{"formula": "Ca2GaSi3", "sg": "No. 25", "xc": "mBEEF", "volume [Å³/atom]": 21}
{"formula": "SrNiCuSi", "sg": "P63mc", "xc": "DFT (PBEsol)", "volume [Å³/atom]": 18}
{"formula": "NiS", "sg": "No. 216", "xc": "PET-OMAD-S (machine-learned potential)", "volume [Å³/atom]": 15, "lab value": "NiS (R3m): volume 13.96 Å³/atom (diffraction)"}
{"formula": "Tl2Ga2S3Se", "sg": "Cm", "xc": "rVV10", "volume [Å³/atom]": 27}
{"formula": "CsLi2Bi", "sg": "No. 59", "xc": "DFT (LDA)", "volume [Å³/atom]": 31}
{"formula": "cubic perovskite SrHfO3", "case": "10 GPa", "xc": "TPSSh", "volume [Å³/atom]": 13}
{"formula": "NaLi2WO3F3", "sg": "No. 146", "xc": "DFT (r2SCAN)", "volume [Å³/atom]": 11}
{"formula": "hexagonal La2O3", "xc": "DFT (r2SCAN)", "volume [Å³/atom]": 16, "lab value": "La2O3 (Ia-3): volume 18.62 Å³/atom (diffraction)"}
{"formula": "Na2ScInI6", "sg": "R3", "xc": "DFT (LDA)", "volume [Å³/atom]": 36}
{"formula": "HfNb2Si2C5", "sg": "No. 160", "xc": "r2SCAN+SOC", "volume [Å³/atom]": 13}
{"formula": "AuIn", "sg": "No. 11", "xc": "DFT (PBEsol)", "volume [Å³/atom]": 20}
{"formula": "HgV2O6", "sg": "C2/m", "xc": "DFT (PBEsol)", "volume [Å³/atom]": 14, "lab value": "HgV2O6 (Pbca): volume 11.69 Å³/atom (293 K, diffraction)"}
{"formula": "Ba6SnGeO2", "sg": "Fm-3m", "xc": "DFT (LDA)", "volume [Å³/atom]": 30}
{"formula": "CdHgS2", "sg": "R3m", "xc": "r2SCAN+SOC", "volume [Å³/atom]": 26}
{"formula": "TaNi5", "sg": "No. 216", "case": "+2.4% axial strain in the [111] direction", "xc": "HSEsol", "volume [Å³/atom]": 11}
{"formula": "Mo3Pb", "sg": "No. 223", "xc": "hybrid DFT (HSE06)", "volume [Å³/atom]": 17}
{"formula": "HfTa", "sg": "No. 227", "xc": "PET-OMAD-S (machine-learned potential)", "volume [Å³/atom]": 19}
{"formula": "Ga5As2Sb3", "sg": "R3m", "xc": "PET-OMAD-S (machine-learned potential)", "volume [Å³/atom]": 26}
{"formula": "La2AgIn3", "sg": "No. 156", "case": "6 GPa", "xc": "DFT (r2SCAN)", "volume [Å³/atom]": 26}
{"formula": "NiGaO3", "sg": "No. 194", "case": "biaxial ε_∥ = -0.5%, (11-20) plane", "xc": "DFT (PBEsol)", "volume [Å³/atom]": 10}
{"formula": "Hf4AgSnN2", "sg": "P-6m2", "xc": "r2SCAN+rVV10", "volume [Å³/atom]": 16}
{"formula": "Mg3Zn3S2Te4", "sg": "Cm", "xc": "PBEsol+U", "volume [Å³/atom]": 27}
{"formula": "Zn3InGaO6", "sg": "No. 160", "xc": "DFT (PBEsol)", "volume [Å³/atom]": 12}
{"formula": "GeSbS3", "sg": "No. 160", "xc": "rVV10", "volume [Å³/atom]": 23}
{"formula": "Ag2CdVTe4", "sg": "No. 121", "xc": "TM", "volume [Å³/atom]": 31}
{"formula": "La2PtAl3", "sg": "No. 166", "xc": "hybrid DFT (HSE06)", "volume [Å³/atom]": 21}
{"formula": "Zr2Ti3MoC6", "sg": "P4/mmm", "xc": "PET-MAD-S 1.6 (machine-learned potential)", "volume [Å³/atom]": 11}
{"formula": "SO2", "sg": "No. 19", "xc": "rVV10", "remark": "doubtful: two programs disagree under rVV10", "volume [Å³/atom]": 17, "lab value": "SO2 (Aea2): volume 18.45 Å³/atom (143 K, diffraction)"}
{"formula": "Ga5B3P8", "sg": "R3m", "xc": "PET-MAD-S 1.6 (machine-learned potential)", "volume [Å³/atom]": 17}
{"formula": "Mg2HgZn2O5", "sg": "No. 160", "case": "12 GPa", "xc": "DFT (PBEsol)", "volume [Å³/atom]": 12}
{"formula": "Au2ZnSnS3Se", "sg": "P1", "xc": "DFT (PBEsol)", "volume [Å³/atom]": 22}
{"formula": "PbSn2ZnS4", "sg": "Cm", "xc": "r2SCAN+SOC", "volume [Å³/atom]": 26}